DFT results

PBE+D3(BJ) gives V2SSe2Te (space group P3m1, No. 156) a net magnetization of 0.29 Bohr magnetons per atom.
PET-OMAD-S (machine-learned potential) predicts that InBN2 (space group P3m1, No. 156) (remark: without LO-TO splitting) has a highest Γ-point phonon frequency of 1128 cm^-1.
MACE-MPA-0 (machine-learned potential) predicts that ordered Zn0.5Cd0.5Se (space group P3m1, No. 156) has a volume of 26.9 Å3/atom.
DFT-PBEsol predicts that BaCaPd4Sb4 (space group I4/mmm, No. 139) has a formation energy from the elements of -0.64 eV/atom.
DFT-PBE predicts that Zr2CoCu (space group Pm, No. 6) (-0.75% uniaxial strain along [001]) has a near-Fermi-level density of states (DOS, window half-width ≈ 0.2 eV) of 0.882 states/eV per atom and a ⟨v_F⟩ of 2.339 10⁵ m/s.
DFT-PBE predicts that TiMo (space group Pm-3m, No. 221) has a formation energy from the elements of -0.03 eV/atom.
PET-OMat-S (machine-learned potential) predicts that ordered In0.5Sc0.5N (space group R3m, No. 160) has a softest optical mode frequency at q = 0 (negative if unstable) of 105.9 cm^-1.
DFT-r2SCAN gives InNa3Se2 (space group Pmmm, No. 47) a cell parameter a of 4.130 angstrom, a c lattice constant of 8.430 angstrom and a maximum first-shell Se–neighbour separation r_max of 3.003 angstrom.
DFT-PBE gives ZrVSi2 (space group Pmmm, No. 47) a formation energy from the elements of -0.34 eV/atom.
DFT-PBEsol gives a 2D form of CdCl2 (+3% uniaxial strain in its plane, at right angles to a shortest lattice vector, other dimensions held) a softest optical mode frequency at q = 0 (negative if unstable) of 122.6 cm^-1.
DFT-PBE predicts that GdFePt (space group Imma, No. 74) (-1.2% biaxial strain in the (001) plane) has a cell parameter a of 5.026 angstrom, a unit-cell parameter b of 5.504 angstrom, a c lattice constant of 7.678 angstrom, a density of 12.76 g/cm^3, a ⟨d_NN⟩ of 2.733 angstrom and a minimum distance from Gd to its nearest neighbors of 3.012 angstrom.
GLLB-SC predicts that ScIn2GaN4 (space group P3m1, No. 156) has an electron effective mass m* of 0.18 m_e.
DFT (LDA) predicts that PbZrO3 (space group P4mm, No. 99) has a computed smallest valence-to-conduction band gap at the same k-point of 2.501 eV.
DFT-PBEsol predicts that NaCl-type YS has an elastic stiffness constant C44 of 24.05 GPa. Experimentally, it has a C44 of 30 GPa.
GLLB-SC predicts that MgCd2SeTe2 (space group P3m1, No. 156) has an electron effective mass m* of 0.13 m_e.
CHGNet 0.3.0+D3(BJ) (machine-learned potential) gives cubic CsPbF3 (space group Pm-3m, No. 221) (+1% uniaxial strain along [001]) a volume of 23.2 Å3/atom. In experiments on unstrained CsPbF3 (Pm-3m), the volume is 21.77 Å³/atom (diffraction).